PET-OMAD-S (machine-learned potential) predicts that PtZnSn2 in P-3m1, no. 164 has a compression modulus of 80 GPa.
PBE predicts that the (100) MnFeNi2 surface in I-4m2, no. 119 (5.3 Å film) (remark: doubtful) has a spin polarization near EF of -44.97 %.
r²SCAN gives the (101) Sr-122 surface in I4/mmm, no. 139 (7.4 Å film) (remark: doubtful) an electronic DOS in a window of about ±0.2 eV centered on the Fermi energy of 0.745 states/eV per atom.
Stillinger-Weber (force field) predicts that Cd3ZnS4 in P-43m, no. 215 has an ω_max(Γ) of the simulation cell of 417.0 1/cm.
PBEsol predicts that rutile vanadium dioxide has a V/N of 9.6 Å^3/atom. In the lab, it shows a volume of 9.77 Å³/atom (diffraction).
WC gives Ca2Mg3In in R-3m, no. 166 an electronic DOS in a window of about ±0.4 eV centered on the Fermi energy of 0.604 states/eV per atom.
PBEsol predicts that the (001) W2MoSi6 surface in C222, no. 21 (13.2 Å film) has a surface energy γ of 2.26 J m-2.
LDA gives N on the C site in silicon carbide in I-4m2, no. 119 (under +1% of biaxial strain in the (001) plane, 1 in 16) (remark: doubtful: it includes the strain energy of another functional's geometry) a substitution energy E_sub of -1.53 eV.
PW91 predicts that a neutral Cu monovacancy in cuprous chromite in C2/m, no. 12 (32-atom cell) (remark: doubtful: the moment doesn't fit the electron count, so bands are partly filled on this k-mesh) has a M_tot per cell of 0.827 μ_B and a largest atomic spin magnetic moment of 2.598 μ_B.
HSE06+D3(BJ) predicts that In2Al2P3As in Cm has a computed energy gap of 1.48 eV.
HSE03 gives the (010) Sc2TiSiO7 surface in Cm, no. 8 (13.0 Å film) a computed Eg^dir of 5.378 eV.
PBE gives a neutral Nb-on-Ta antisite defect in Ta2NbSi6 in C222, no. 21 (36-atom cell) an average outward displacement of the defect's nearest neighbors of -0.003 Å and a max. displacement of host atoms of 0.005 Å.
PBE+D3(BJ) predicts that a 2D sheet of ZrSnS2Se2 in Pm, no. 6 (1 layer) has a mean nearest-neighbor separation of 2.580 Å, a z_max − z_min of the atomic positions of 3.134 Å, a unit-cell edge length a of 3.676 Å and a unit cell dimension b of 6.566 Å.
PBE predicts that the (11-20) MgZrN2 surface in R-3m, no. 166 (6.4 Å film) has a mean nearest-neighbor separation of 2.072 Å, a slab thickness d between the centres of the outermost atoms of 4.656 Å and a minimum nearest-neighbour distance of 2.058 Å.
PBE gives Fe on the Cu site (16-fold site) in LuCu5 in F-43m, no. 216 (1 in 20) an electronic DOS in a window of about ±0.4 eV centered on the Fermi energy of 0.667 states/eV per atom, a spin polarization near EF of -25.64 %, a M_tot per cell of 2.878 μ_B and a largest atomic spin magnetic moment of 2.829 μ_B.
PBEsol predicts that P on the As site in CuAu-I GaAlAs2 (1 in 16) has a unit-cell edge length a of 4.002 Å, a lattice constant c of 5.655 Å, an average nearest-neighbor distance at the 4-coordinate dopant site of 2.384 Å and a change in average atomic volume of -0.729 %.
LDA predicts that the (001) gamma-stannous fluoride surface in P4_12_12, no. 92 (10.3 Å film) (remark: doubtful: it includes the strain energy of another functional's geometry) has a surface energy γ of 0.39 J m-2.
r²SCAN predicts that PbSi5Ge3C3 in Cm, no. 8 has a V/N of 16.7 Å^3/atom.
r²SCAN predicts that NiCuSb2 in P-3m1 has an electronic DOS in a window of about ±0.2 eV centered on the Fermi energy of 0.357 states/eV per atom and a Fermi velocity averaged over the Fermi surface of 7.716 10⁵ m/s.
MACE-MPA-0 (machine-learned potential) predicts that Ba4S3O in Pm-3m, no. 221 has an E_form of -2.09 eV atom⁻¹.
PBE predicts that Bi on the Ti site (6-fold site) in Ti2NbCAs2 in P3m1, no. 156 (1 in 8) has an electronic DOS in a window of about ±0.4 eV centered on the Fermi energy of 0.601 states/eV per atom.
HSE06@PBE predicts that a 2D sheet of AsPS3 in P2_1/c, no. 14 (4 layers) has a computed Eg^dir of 2.911 eV.
WC gives SmCd in Pm-3m, no. 221 an electronic DOS in a window of about ±0.2 eV centered on the Fermi energy of 4.020 states/eV per atom, a Fermi velocity averaged over the Fermi surface of 0.910 10⁵ m/s, a spin polarization near EF of 84.95 % and a largest atomic spin magnetic moment of 5.705 μ_B.
HSE06 predicts that Ge3Si in P-3m1, no. 164 has a computed maximum bandgap in the neighbourhood of the Fermi energy of 0.805 eV and a computed energy gap between occupied and unoccupied states of 0.805 eV.